Simulation summary

Nb$_{2}$SSe$_{3}$ (space group P$\bar{6}$m2, no. 187), neutral Se monovacancy (site 2 of 3), 36-atom cell by PBE+D3(BJ) (remark: doubtful) => density of electronic states g(E) within roughly 0.4 eV on either side of the Fermi level 0.690 states/eV per atom
GaAlN$_{2}$ (space group P4/mmm, no. 123), (110) surface, 10.4 Å film by HSE06@PBE => theoretical VBM–CBM gap 1.84 eV
zinc tin diphosphide (ZnSnP$_{2}$) (space group P$\bar{4}$m2, no. 115), neutral Sn monovacancy, 32-atom cell by PBEsol+D3(BJ) (remark: doubtful: the moment doesn't fit the electron count, so bands are partly filled on this k-mesh) => total spin magnetic moment of the cell 0.601 μ_B, largest single-site spin moment (m$_{max}$) 0.105 μ_B
germanium(IV) oxide (GeO$_{2}$) (space group I4$_{1}$/amd, no. 141), (001) surface, 4.6 Å film by PET-OMAD-S (machine-learned potential) => surface energy σ 1.83 J/m²
B$_{2}$NP (space group R3m, no. 160), (11$\bar{2}$0) surface, 5.8 Å film by r2SCAN => electron affinity 4.08 eV
cubic boron nitride, (110) surface, 6.4 Å film by RPBE => ionization potential 6.41 eV
bcc elemental tantalum, (110) surface, 16.4 Å film by PW91 (remark: doubtful: it includes the strain energy of another functional's geometry) => surface energy σ 2.27 J/m² [experiment: Ta (Im-3m): mean surface energy = 2.5 J/m² (solid-vapor, at the melting point)]
Ag$_{2}$PdSn (space group P3m1, no. 156) by r2SCAN (remark: doubtful) => density of electronic states g(E) within roughly 0.2 eV on either side of the Fermi level 0.346 states/eV per atom, Fermi-surface average of v$_{F}$ 7.347 10⁵ m/s
rock-salt NaBr (space group Fm-3m) by PBEsol => V/N 25.9 Å³/atom [experiment: volume = 26.65 Å³/atom (305 K, diffraction)]
CsCl-type RhIn, (110) surface, 9.0 Å film by MACE-MPA-0 (machine-learned potential) => surface energy σ 1.08 J/m²
BaIrAgIn$_{2}$ (space group I4mm, no. 107), Pd incorporated on the Ag sublattice, 1 in 5 by PBEsol => a-axis length 4.532 Å, c 11.75 Å, mean distance between the dopant and its 5 nearest neighbours 2.742 Å, volumetric strain based on volume per atom -0.943 %
baddeleyite-type NbNO (space group P21/c), (001) surface, 5.1 Å film by PBE => electron affinity 5.07 eV